{"compound": "ordered Ba0.75Sr0.25O", "space_group": "Pm-3m", "method": "r²SCAN", "V/N [Å³ per atom]": 20.4}
{"compound": "Na2ScO6I", "space_group": "R-3", "method": "MACE-MPA-0 (machine-learned potential)", "VRH shear modulus G [GPa]": 55.16, "VRH Young's modulus [GPa]": 139.8, "elastic tensor component C11 [GPa]": 195.9, "elastic tensor component C12 [GPa]": 59.24, "elastic tensor component C13 [GPa]": 54.11, "elastic tensor component C33 [GPa]": 175.4}
{"compound": "AuBi2K4Rb", "space_group": "R-3m", "method": "r²SCAN", "lowest zone-center optical phonon frequency (negative if imaginary) [cm⁻¹]": 27.81}
{"compound": "AgBr2ClPb", "space_group": "Pm", "method": "HSEsol", "V/N [Å³ per atom]": 35.0}
{"compound": "Li2LaGaO4", "space_group": "I-42m", "method": "HSEsol", "elastic tensor component C13 [GPa]": 88.20, "elastic tensor component C33 [GPa]": 146.6, "elastic tensor component C44 [GPa]": 51.15, "ν_VRH": 0.309, "longitudinal wave speed cL in a polycrystal [km s⁻¹]": 6.145, "transverse sound velocity vt of the polycrystalline aggregate [km s⁻¹]": 3.232}
{"compound": "O8Pb6Si", "space_group": "F-43m", "method": "DD-r2SCANH", "computed VBM–CBM gap [eV]": 3.79}
{"compound": "CaZn2SO6", "space_group": "R-3", "method": "PBEsol", "bulk modulus B0 [GPa]": 117}
{"compound": "ordered Hf0.5Zr0.5Mo2", "space_group": "F-43m", "method": "PBEsol", "heat of formation [eV/atom]": -0.15}
{"compound": "4H-SnS2", "space_group": "P63mc", "system": "+1.5% shear strain between [1-100] and [11-20]", "method": "r2SCAN+D3(BJ)", "remark": "without LO-TO splitting", "highest Γ-point phonon frequency [cm⁻¹]": 363, "experimental value": "unstrained SnS2 (P-3m1): highest zone-centre phonon = 339 cm⁻¹ (single crystal, room-temperature far-infrared reflectivity)"}
{"compound": "O2Ru", "space_group": "P42/mnm", "system": "-0.75% biaxial strain in the (001) plane", "method": "HSE06", "remark": "without LO-TO splitting", "highest Γ-point phonon frequency [cm⁻¹]": 738, "experimental value": "unstrained O2Ru (rutile, P42/mnm): highest zone-centre phonon = 715 cm⁻¹ (B2g, highest of Raman-active modes only, Raman scattering)"}
{"compound": "CaO3Sr2", "space_group": "P-3m1", "method": "r²SCAN", "CBM effective mass [mₑ]": 0.53}
{"compound": "PtS3TeTi", "space_group": "P3m1", "method": "LDA", "electronic density of states near the Fermi level (within about 0.2 eV) [states/eV per atom]": 0.492}
{"compound": "Sn2Pt2S6TeSe", "space_group": "Cm", "method": "r²SCAN", "remark": "doubtful: it includes the strain energy of another functional's geometry", "enthalpy of mixing ΔH_mix from the P3m1 end members SnPtS3Se and SnPtS3Te [meV atom⁻¹]": -1.710}
{"compound": "Al3Sc2Zn", "space_group": "R-3m", "system": "+1.5% biaxial strain in the (0001) plane", "method": "LDA", "lowest zone-center optical phonon frequency (negative if imaginary) [cm⁻¹]": 112.2}
{"compound": "BaCu2GeS3Se", "space_group": "P1", "system": "-2% biaxial strain in the (100) plane", "method": "PBEsol", "remark": "without LO-TO splitting", "highest Γ-point phonon frequency [cm⁻¹]": 386}
{"compound": "LuO7ScSi2", "space_group": "C2", "method": "r²SCAN", "CBM effective mass [mₑ]": 2.17}